{"formula": "NbW2", "sg": "Fd-3m", "case": "on the lattice of ZrW2", "xc": "DFT (PBEsol)", "VRH Poisson's ratio": 0.349, "isotropic aggregate V_P [km/s]": 4.599, "transverse sound velocity v_t of the polycrystalline aggregate [km/s]": 2.214, "elastic Debye temperature θ_D [K]": 281.9}
{"formula": "Be4FePb", "sg": "F-43m, No. 216", "xc": "AM05", "VRH Poisson's ratio": 0.366, "isotropic aggregate V_P [km/s]": 4.821, "transverse sound velocity v_t of the polycrystalline aggregate [km/s]": 2.217, "elastic Debye temperature θ_D [K]": 338.8}
{"formula": "ScIr2Ga", "sg": "Fm-3m", "xc": "DFT-LDA", "VRH Poisson's ratio": 0.304, "isotropic aggregate V_P [km/s]": 5.090, "transverse sound velocity v_t of the polycrystalline aggregate [km/s]": 2.700, "elastic Debye temperature θ_D [K]": 368.2}
{"formula": "PtCo2Pd", "sg": "P3m1, No. 156", "xc": "DFT (PBEsol)", "VRH Poisson's ratio": 0.321, "isotropic aggregate V_P [km/s]": 5.198, "transverse sound velocity v_t of the polycrystalline aggregate [km/s]": 2.666, "elastic Debye temperature θ_D [K]": 379.1}
{"formula": "Ca2AlNbO6", "sg": "Fm-3m, No. 225", "xc": "hybrid DFT (HSE06)", "VRH Poisson's ratio": 0.254, "isotropic aggregate V_P [km/s]": 8.863, "transverse sound velocity v_t of the polycrystalline aggregate [km/s]": 5.093, "elastic Debye temperature θ_D [K]": 752.3}
{"formula": "rock-salt InAs", "sg": "Fm-3m", "xc": "hybrid DFT (HSE06)", "VRH Poisson's ratio": 0.316, "isotropic aggregate V_P [km/s]": 4.051, "transverse sound velocity v_t of the polycrystalline aggregate [km/s]": 2.103, "elastic Debye temperature θ_D [K]": 246.9, "experiment": "InAs (F-43m): Poisson's ratio = 0.3, longitudinal speed of sound = 4.28 km/s, transverse speed of sound = 2.35 km/s; InAs (zincblende, F-43m): Debye temperature = 251 K (0 K, from elastic constants)"}
{"formula": "NbIrPb", "sg": "F-43m, No. 216", "xc": "DFT (PBEsol)", "VRH Poisson's ratio": 0.349, "isotropic aggregate V_P [km/s]": 4.346, "transverse sound velocity v_t of the polycrystalline aggregate [km/s]": 2.091, "elastic Debye temperature θ_D [K]": 256.4}
{"formula": "ZrCu4Cd", "sg": "F-43m", "xc": "hybrid DFT (HSE06)", "VRH Poisson's ratio": 0.283, "isotropic aggregate V_P [km/s]": 4.908, "transverse sound velocity v_t of the polycrystalline aggregate [km/s]": 2.698, "elastic Debye temperature θ_D [K]": 366.1}
{"formula": "MgZn5Se2Te4", "sg": "P3m1", "case": "on the lattice of MgCd5Se2Te4", "xc": "DFT (PBEsol)", "remark": "doubtful", "VRH Poisson's ratio": 0.180, "isotropic aggregate V_P [km/s]": 3.142, "transverse sound velocity v_t of the polycrystalline aggregate [km/s]": 1.962, "elastic Debye temperature θ_D [K]": 203.3}
{"formula": "Hf4Se", "sg": "Pm-3m", "xc": "DFT (r2SCAN)", "VRH Poisson's ratio": 0.286, "isotropic aggregate V_P [km/s]": 4.276, "transverse sound velocity v_t of the polycrystalline aggregate [km/s]": 2.339, "elastic Debye temperature θ_D [K]": 271.2}
{"formula": "inverse perovskite Sc3InN", "xc": "DFT (r2SCAN)", "VRH Poisson's ratio": 0.187, "isotropic aggregate V_P [km/s]": 6.852, "transverse sound velocity v_t of the polycrystalline aggregate [km/s]": 4.249, "elastic Debye temperature θ_D [K]": 535.4}
{"formula": "Mn2FePb3", "sg": "Cmmm, No. 65", "xc": "DFT (PBEsol)", "VRH Poisson's ratio": 0.255, "isotropic aggregate V_P [km/s]": 3.762, "transverse sound velocity v_t of the polycrystalline aggregate [km/s]": 2.159, "elastic Debye temperature θ_D [K]": 266.6}
{"formula": "In2Se", "sg": "Pn-3m", "xc": "SOGGA11", "VRH Poisson's ratio": 0.396, "isotropic aggregate V_P [km/s]": 2.247, "transverse sound velocity v_t of the polycrystalline aggregate [km/s]": 0.931, "elastic Debye temperature θ_D [K]": 79.20}
{"formula": "EuPtAl2", "sg": "R3m, No. 160", "xc": "DFT (PBEsol)", "VRH Poisson's ratio": 0.270, "isotropic aggregate V_P [km/s]": 4.016, "transverse sound velocity v_t of the polycrystalline aggregate [km/s]": 2.253, "elastic Debye temperature θ_D [K]": 268.4}
{"formula": "Ta", "sg": "Fd-3m, No. 227", "xc": "DFT (PBEsol)", "VRH Poisson's ratio": 0.357, "isotropic aggregate V_P [km/s]": 4.248, "transverse sound velocity v_t of the polycrystalline aggregate [km/s]": 2.002, "elastic Debye temperature θ_D [K]": 254.7, "experiment": "Ta (Im-3m): Poisson's ratio = 0.34 (polycrystal, 295 K), longitudinal speed of sound = 4159 m/s (293 K), transverse speed of sound = 2.09 km/s, Debye temperature = 231 K (calorimetric)"}
{"formula": "K2ZrTaO6", "sg": "Fm-3m", "xc": "hybrid DFT (HSE06)", "VRH Poisson's ratio": 0.259, "isotropic aggregate V_P [km/s]": 7.466, "transverse sound velocity v_t of the polycrystalline aggregate [km/s]": 4.256, "elastic Debye temperature θ_D [K]": 590.1}
{"formula": "Fe3As", "sg": "Pm-3n, No. 223", "xc": "DFT (PBEsol)", "VRH Poisson's ratio": 0.305, "isotropic aggregate V_P [km/s]": 5.956, "transverse sound velocity v_t of the polycrystalline aggregate [km/s]": 3.156, "elastic Debye temperature θ_D [K]": 463.5}
{"formula": "NbOs3", "sg": "Pm-3m", "xc": "PBEsol+D3(BJ)", "VRH Poisson's ratio": 0.275, "isotropic aggregate V_P [km/s]": 5.750, "transverse sound velocity v_t of the polycrystalline aggregate [km/s]": 3.203, "elastic Debye temperature θ_D [K]": 436.6}
{"formula": "Pd7Ag", "sg": "Fm-3m, No. 225", "xc": "DFT (r2SCAN)", "VRH Poisson's ratio": 0.383, "isotropic aggregate V_P [km/s]": 4.449, "transverse sound velocity v_t of the polycrystalline aggregate [km/s]": 1.938, "elastic Debye temperature θ_D [K]": 263.2}
{"formula": "MgHf3N", "sg": "Pm-3m", "xc": "DFT (r2SCAN)", "VRH Poisson's ratio": 0.307, "isotropic aggregate V_P [km/s]": 4.654, "transverse sound velocity v_t of the polycrystalline aggregate [km/s]": 2.456, "elastic Debye temperature θ_D [K]": 314.7}
{"formula": "Ta4CoRh", "sg": "F-43m, No. 216", "xc": "DFT (PBEsol)", "remark": "not the ground state; doubtful", "VRH Poisson's ratio": 0.325, "isotropic aggregate V_P [km/s]": 4.391, "transverse sound velocity v_t of the polycrystalline aggregate [km/s]": 2.234, "elastic Debye temperature θ_D [K]": 291.2}
{"formula": "CrAl12", "sg": "Im-3, No. 204", "xc": "DFT (r2SCAN)", "VRH Poisson's ratio": 0.233, "isotropic aggregate V_P [km/s]": 7.705, "transverse sound velocity v_t of the polycrystalline aggregate [km/s]": 4.545, "elastic Debye temperature θ_D [K]": 596.0}
{"formula": "RuSe2", "sg": "Pa-3, No. 205", "xc": "optB88-vdW", "VRH Poisson's ratio": 0.224, "isotropic aggregate V_P [km/s]": 5.718, "transverse sound velocity v_t of the polycrystalline aggregate [km/s]": 3.409, "elastic Debye temperature θ_D [K]": 424.8}
{"formula": "ZnCd3Te4", "sg": "Pm-3m, No. 221", "xc": "hybrid DFT (HSE06)", "VRH Poisson's ratio": 0.325, "isotropic aggregate V_P [km/s]": 3.437, "transverse sound velocity v_t of the polycrystalline aggregate [km/s]": 1.750, "elastic Debye temperature θ_D [K]": 194.4}
{"formula": "Be3CdS4", "sg": "P-43m", "case": "on the lattice of Be3ZnS4", "xc": "DFT (r2SCAN)", "VRH Poisson's ratio": 0.340, "isotropic aggregate V_P [km/s]": 6.938, "transverse sound velocity v_t of the polycrystalline aggregate [km/s]": 3.414, "elastic Debye temperature θ_D [K]": 455.9}
{"formula": "Al3Ga", "sg": "Pm-3m", "xc": "HISS", "VRH Poisson's ratio": 0.419, "isotropic aggregate V_P [km/s]": 4.999, "transverse sound velocity v_t of the polycrystalline aggregate [km/s]": 1.861, "elastic Debye temperature θ_D [K]": 248.0}
{"formula": "NiTl2F6", "sg": "P-3m1, No. 164", "xc": "DFT (r2SCAN)", "remark": "doubtful: two programs disagree under PBEsol", "VRH Poisson's ratio": 0.329, "isotropic aggregate V_P [km/s]": 2.611, "transverse sound velocity v_t of the polycrystalline aggregate [km/s]": 1.319, "elastic Debye temperature θ_D [K]": 180.6}
{"formula": "Au3Bi3Te5Se", "sg": "Cm, No. 8", "xc": "PET-OMAD-S (machine-learned potential)", "VRH Poisson's ratio": 0.366, "isotropic aggregate V_P [km/s]": 2.284, "transverse sound velocity v_t of the polycrystalline aggregate [km/s]": 1.050, "elastic Debye temperature θ_D [K]": 114.5}
{"formula": "V6SnGe", "sg": "Pm-3", "xc": "DFT (PBEsol)", "VRH Poisson's ratio": 0.382, "isotropic aggregate V_P [km/s]": 5.805, "transverse sound velocity v_t of the polycrystalline aggregate [km/s]": 2.538, "elastic Debye temperature θ_D [K]": 355.1}
{"formula": "TaRhCu4", "sg": "F-43m", "xc": "DFT (PBEsol)", "VRH Poisson's ratio": 0.316, "isotropic aggregate V_P [km/s]": 5.356, "transverse sound velocity v_t of the polycrystalline aggregate [km/s]": 2.777, "elastic Debye temperature θ_D [K]": 399.5}
{"formula": "cubic perovskite TlNiF3", "sg": "Pm-3m, No. 221", "xc": "hybrid DFT (HSE06)", "remark": "not the ground state", "VRH Poisson's ratio": 0.302, "isotropic aggregate V_P [km/s]": 4.144, "transverse sound velocity v_t of the polycrystalline aggregate [km/s]": 2.207, "elastic Debye temperature θ_D [K]": 304.3}
{"formula": "Zr6PtSn", "sg": "Pm-3, No. 200", "xc": "DFT (r2SCAN)", "VRH Poisson's ratio": 0.316, "isotropic aggregate V_P [km/s]": 4.687, "transverse sound velocity v_t of the polycrystalline aggregate [km/s]": 2.430, "elastic Debye temperature θ_D [K]": 292.9}